tetragonal CaBaO2 [P4/mmm, tetragonal] | rigid-ion Morse (force field) | V/N: 17.5 Å3/atom
tetragonal Ag5FI4 [I4/mmm, tetragonal] | WC | formation enthalpy: -0.44 eV atom⁻¹
hexagonal diamond Si, (11-20) plane strained biaxially by -3.6% | PET-OMat-S (machine-learned potential) | strain-induced change in total energy: 33.33 meV atom⁻¹ | average of the two in-plane principal stresses (tension taken as positive): -7.142 GPa
tetragonal GaRh6Hf [P4/mmm, tetragonal] | DFT (r2SCAN) | unit cell dimension a: 5.482 Å | c lattice constant: 3.843 Å | ρ_calc: 12.45 g/cm^3 | mean nearest-neighbour (NN) spacing: 2.694 Å
CsCl-type AuTi | SevenNet-l3i5 (machine-learned potential) | V/N: 17.6 Å3/atom [experimental value: volume 17.23 Å³/atom (diffraction)]
GaAlSb2 [P3m1] | hybrid DFT (HSE06) | computed VBM–CBM gap: 0.89 eV
CuInSe2 [Cmmm], P2/m order with 67% unlike pairs | PET-OMat-S (machine-learned potential) | V/N: 22.2 Å3/atom [experimental value: CuInSe2 (I-42d): volume 24.30 Å³/atom (293 K, diffraction)]
purple plague (Al2Au), +2% biaxial (111) strain at constant perpendicular cell length | BEEF-vdW | N(E) within ~0.2 eV of EF: 0.318 states/eV per atom | mean carrier speed at the Fermi energy: 10.71 10⁵ m/s | strain-induced change in total energy: 9.462 meV atom⁻¹ | average of the two in-plane principal stresses (tension taken as positive): 3.984 GPa
monoclinic Al3BN2Sb2 [Pm, monoclinic], lattice parameters set to Ga3BN2Sb2 values | HSE06+D3(BJ) | computed VBM–CBM gap: 0.00 eV
tetragonal TaCaO3 [I4/mcm, tetragonal] | SevenNet-0 (machine-learned potential) | maximum zone-centre vibrational frequency of the computational cell: 701.2 cm⁻¹
tetragonal Ag4Y3LaO4 [I4mm, tetragonal], (100) plane strained biaxially by -1% | DFT-PBEsol | V/N: 18.2 Å3/atom
rhombohedral Pb3MnO8 [R-3m, rhombohedral] | PBEsol+DMFT | largest persistent d-electron local moment in the paramagnet: 3.036 μB | largest instantaneous d-shell magnetic moment: 3.248 μB
CrB-type ZrSi, +1.5% uniaxial strain parallel to [100] | HISS | N(E) within ~0.2 eV of EF: 0.219 states/eV per atom | mean carrier speed at the Fermi energy: 5.547 10⁵ m/s | strain-induced change in total energy: 2.135 meV atom⁻¹ | σ_uniaxial (tensile > 0): 2.777 GPa
BaMgBiTaO6 [F-43m] | DFT-PBEsol (remark: without LO-TO splitting) | highest phonon wavenumber at q = 0 (without LO–TO splitting): 818 cm⁻¹
face-centered cubic Au, (111) plane strained biaxially by +0.75% | HSEsol | N(E) within ~0.2 eV of EF: 0.233 states/eV per atom | mean carrier speed at the Fermi energy: 16.47 10⁵ m/s
orthorhombic MoTaCr2C4 [Pmm2, orthorhombic] | WC | N(E) within ~0.2 eV of EF: 0.493 states/eV per atom